In the lab, FeKSe2 (C2/c) shows an ordered moment of 3 μB (for Fe, moment perpendicular to chain). When monoclinic FeKSe2 (space group C2/c, No. 15) is calculated with PBEsol, the largest single-site spin moment (m_max) is 2.691 Bohr magnetons.
When monoclinic ordered Sn0.75Ge0.25O (space group Cm, No. 8) is calculated with rev-vdW-DF2, the volume per atom is 17.2 Å³/atom.
When tetragonal ordered Zn0.5Cd0.5CuF4 (space group I422, No. 97) is calculated with r2SCANh, the magnetic moment is 0.17 Bohr magnetons per atom.
When hexagonal Ag2Ga (space group P-62m, No. 189) (6 GPa) is calculated with rSCAN (remark: doubtful), the D(EF) is 0.316 states/eV per atom.
We ran PBE on GaBi (space group F-43m) (on the lattice of GaSb) (remark: without LO-TO splitting) and found that its highest optical phonon frequency at Γ is 207 cm^-1.
Experiment gives Al (Fm-3m) a bulk modulus of 72 GPa (298 K). We ran r²SCAN on Al (space group Fm-3m) and found that its bulk modulus B is 93 GPa.
We ran r²SCAN on rhombohedral AlO3V (space group R32, No. 155) and found that its calculated band gap Eg is 0.00 eV.
When cubic CdF3K (space group Pm-3m, No. 221) (12 GPa) is calculated with GW (G0W0 from PBE), the calculated band gap Eg is 6.16 eV.
We ran WC on tetragonal FeMnPd6 (space group P4/mmm, No. 123) and found that its magnetic moment is 1.09 Bohr magnetons per atom.
We ran PBEsol on YAlN2 (space group P3m1) and found that its conduction-band effective mass is 0.25 mₑ.
When hexagonal Ag2CCa2Te (space group P-6m2, No. 187) is calculated with PET-OMat-S (machine-learned potential) (remark: without LO-TO splitting), the highest optical phonon frequency at Γ is 226 cm^-1.
When trigonal GeNa2O4Pt (space group P-3m1, No. 164) (in the Na2NiGeO4 lattice) is calculated with PBEsol, the calculated band gap Eg is 0.00 eV.
We ran PBE+D3(BJ) on hexagonal MoSeTe (space group P-6m2, No. 187) (biaxial ε∥ = -0.75%, (0001) plane) and found that its lattice strain Δd/d0 of the (0001) planes is 0.327 %.
When trigonal ordered GaTe0.5Se0.25S0.25 (space group P3m1, No. 156) is calculated with HSE06@PBE, the calculated band gap Eg is 0.61 eV.
We ran PET-OMat-S (machine-learned potential) on rhombohedral Cu3InO2 (space group R-3m, No. 166) (7.5 GPa) and found that its min. optical phonon freq. at Γ (imag. as negative) is 68.38 cm^-1.
As measured, Ni (Fm-3m) has a saturation moment per atom of 0.6 μB (bulk value). When fcc Ni is calculated with r²SCAN, the magnetic moment is 0.68 Bohr magnetons per atom.
When Al2PAs (space group Cm) is calculated with PBEsol, the smallest first-neighbour distance of arsenic is 2.446 Å and the distance from arsenic to the furthest atom in its first coordination sphere is 2.459 Å.
Experiment gives BP (zinc blende, F-43m) a highest zone-centre phonon of 794 cm⁻¹ (300 K, Raman scattering). When wurtzite BP is calculated with GFN1-xTB (tight binding) (remark: without LO-TO splitting), the highest optical phonon frequency at Γ is 789 cm^-1.
In experiments on CV (Fm-3m), the volume is 9.14 Å³/atom (diffraction). When rocksalt CV (space group Fm-3m, No. 225) is calculated with r²SCAN, the volume per atom is 8.9 Å³/atom.
When monoclinic CGe (space group Pm, No. 6) (+1% axial strain in the [100] direction) is calculated with optB88-vdW, the N(E) within ~0.4 eV of EF is 0.222 states/eV per atom.
When orthorhombic AsMg2O5 (space group Pnnm, No. 58) (-2% axial strain in the [010] direction) is calculated with PBEsol, the E(ε) − E(0) is 1.414 meV atom⁻¹ and the axial stress under uniaxial loading (tensile positive) is -1.456 GPa.
When hexagonal BiK3 (space group P63/mmc, No. 194) is calculated with PBEsol, the shear modulus (VRH average) is 5.94 GPa, the Young's modulus (Voigt–Reuss–Hill average) is 15.24 GPa, the elastic constant C11 is 21.66 GPa, the elastic constant C12 is 10.88 GPa, the elastic constant C13 is 3.44 GPa and the elastic constant C33 is 26.42 GPa.
We ran HSEsol on La2NiSiSe6 (space group P4/mmm) and found that its calculated band gap Eg is 0.00 eV.
We ran r²SCAN on monoclinic CoPt2RuSi4 (space group Pm, No. 6) and found that its N(E) within ~0.2 eV of EF is 0.175 states/eV per atom, its spin polarization ratio near the Fermi energy is 20.80 % and its largest single-site spin moment (m_max) is 0.267 Bohr magnetons.
When Sr2HfRuO6 (space group I4/m) is calculated with revPBE (remark: doubtful: it includes the strain energy of another functional's geometry), the E_form is -2.54 eV/atom.
We ran PBE on rhombohedral ordered Mg0.5Zn0.5SiO3 (space group R3, No. 146) and found that its calculated direct band gap is 4.793 eV.
When Ba2HfZrO6 (space group P4/mmm) (-0.8% biaxial strain in the (110) plane) is calculated with PBEsol, the conduction-band effective mass is 0.48 mₑ.
As measured, Ti (P63/mmc) has a volume of 17.64 Å³/atom (diffraction). When α-Ti (space group P63/mmc) is calculated with MACE-MPA-0 (machine-learned potential), the volume per atom is 17.3 Å³/atom.
When La4N2S3 (space group Pnnm) is calculated with PW91, the directionally averaged hole effective mass (harmonic mean) is 1.240 mₑ.
We ran PET-OMat-S (machine-learned potential) on hexagonal Ga3Hf3In2 (space group P-6m2, No. 187) and found that its E_form is -0.19 eV/atom.
We ran optB88-vdW on rhombohedral BGaNSb (space group R3m, No. 160) and found that its volume per atom is 14.9 Å³/atom.
When cubic Cl6Cs2CuGa (space group Fm-3m, No. 225) is calculated with PBE, the volume per atom is 26.3 Å³/atom.